First-principles data

Sn₃Ge₄Te₇ (No. 12) by DFT (r2SCAN) → formation energy per atom -0.10 eV per atom
Li₂MgTa₂O₇ (No. 139) by HSE06@PBE → computed direct gap E_g,dir 4.623 eV
Zr₂TiSiO₈ (No. 35) by MACE-MPA-0 (machine-learned potential) (remark: without LO-TO splitting) → ω_max(Γ) 787 cm^-1
SbCrF7 (P21/m) by PBE+U → formation energy per atom -2.61 eV per atom
RbLiBi2O6 (R3) by DFT (r2SCAN) → computed direct gap E_g,dir 0.223 eV
ZnGePAs (No. 160), (0001)-plane biaxial strain: +1% by DFT (LDA) → volume 21.0 Å³/atom
FePdB₂ (No. 38) by DFT-PBE → theoretical density 8.195 g/cc, mean nearest-neighbour distance 1.993 angstrom, a-axis lattice constant 3.057 angstrom, unit-cell edge length b 3.070 angstrom, unit-cell edge length c 7.940 angstrom, mean bond length between the Pd site and its 7 nearest neighbours 2.299 angstrom
Ru₄HfZrSi₄ (No. 123) by WC → computed energy band gap 0.00 eV
Ge₃Sn (No. 160) by r2SCAN+rVV10 → electronic density of states near the Fermi level (within about 0.2 eV) 0.048 states/eV per atom
Cs₄MgAs₂Cl₁₂ (No. 166), biaxially strained by +1% in the (10-10) plane, cell otherwise fixed by DFT-PBEsol → elastic strain energy 0.435 meV per atom, mean in-plane stress (negative in compression) 0.353 GPa
ZrAl3-type Pd₃In, initially I4/mmm, polymorph 1 by DFT (r2SCAN) → C44 83.29 GPa, ν_H 0.352, isotropic aggregate V_P 4.538 km/s, isotropic aggregate V_S 2.171 km/s, Debye temperature derived from elastic moduli 288.6 K
CdHg2Te3 (Imm2) by MACE-MPA-0 (machine-learned potential) → volume 36.9 Å³/atom
Hf₂Ta₃NbC₆ (No. 8) by optB88-vdW → electronic density of states near the Fermi level (within about 0.4 eV) 0.301 states/eV per atom
D03 Fe₃Ga by DFT-PBEsol → volume 11.4 Å³/atom [expt.: Fe3Ga (Pm-3m): volume = 12.67 Å³/atom (diffraction)]
CoC₂N₂S₂, 2D slab, uniaxially strained in-plane by +1.5%, normal to a shortest lattice vector by DFT-PBE → highest spin moment of any atom 0.763 Bohr magnetons, elastic strain energy 1.913 meV per atom, uniaxial stress (tension positive) 1.510 N/m
SnGeO₄ (No. 65), uniaxial [001] strain of +3%, laterally clamped by HSE06@PBE → computed energy band gap 1.90 eV
Ga₂AlP₃ (No. 119), (110)-plane biaxial strain: -1% by DFT-PBEsol → volume 20.0 Å³/atom
Y₃Sc₂GaN₆ (No. 156) by PET-OMat-S (machine-learned potential) → lowest optical phonon frequency at Γ (imaginary shown as negative) 55.19 cm^-1
SnZr₂GeO₈ (No. 115) by DFT-PBE (remark: doubtful: it includes the strain energy of another functional's geometry) → formation energy per atom -2.27 eV per atom
Hf2Ti2C3N (R3m) by DFT (LDA) → theoretical density 9.739 g/cc, mean nearest-neighbour distance 2.177 angstrom, a-axis lattice constant 3.124 angstrom, unit-cell edge length c 30.42 angstrom, mean bond length between the Ti site and its 6 nearest neighbours 2.169 angstrom
PtS2, sheet by DFT-PBE → lowest optical phonon frequency at Γ (imaginary shown as negative) 283.0 cm^-1
Sn₂VSe₆, 2D slab by DFT-PBE → mean nearest-neighbour distance 2.605 angstrom, vertical height h between the lowest and highest atoms 3.293 angstrom, a-axis lattice constant 3.666 angstrom, unit-cell edge length b 20.02 angstrom, mean bond length between the Sn site and its 6 nearest neighbours 2.735 angstrom
Zr₂N₂ClBr (No. 25) by PBE+D3(BJ) (remark: doubtful) → electron band mass 0.49 mₑ
Cu₂Co₃Ni₃ (No. 115) by EAM (force field) → bulk modulus 167 GPa
TaVO₅ (No. 107) by B3LYP → computed energy band gap 1.69 eV
W₂MoS₆, 2D slab, both in-plane lattice constants changed by -0.5% by PET-OMat-S+D3(BJ) (machine-learned potential) → elastic strain energy 0.748 meV per atom, average in-plane stress (tensile positive) -0.844 N/m
HfSO5 (Pnma) by r2SCAN+rVV10 (remark: doubtful: it includes the strain energy of another functional's geometry) → formation energy per atom -2.53 eV per atom
ZrMo₃Fe₃Ge₆ (No. 35) by DFT-PBE (remark: not the ground state) → a-axis lattice constant 5.205 angstrom, unit-cell edge length b 9.209 angstrom, unit-cell edge length c 8.412 angstrom, theoretical density 8.091 g/cc, mean nearest-neighbour distance 2.607 angstrom, smallest first-neighbour distance of germanium 2.550 angstrom
TiSSe (No. 156), fixed HfSSe cell by hybrid DFT (HSE06) → computed energy band gap 0.84 eV
zircon-type scandium(III) phosphate, biaxially strained by +1% in the (001) plane, cell otherwise fixed by hybrid DFT (HSE06) → computed direct gap E_g,dir 6.926 eV
BiSb₃S₆, 2D slab, uniaxially strained in-plane by +2%, normal to a shortest lattice vector by DFT (LDA) → computed energy band gap 1.47 eV
TaV2CN2 (Amm2), -2.4% biaxial strain in the (001) plane by DFT (r2SCAN) → electronic density of states near the Fermi level (within about 0.2 eV) 0.559 states/eV per atom, elastic strain energy 28.11 meV per atom, mean in-plane stress (negative in compression) -20.04 GPa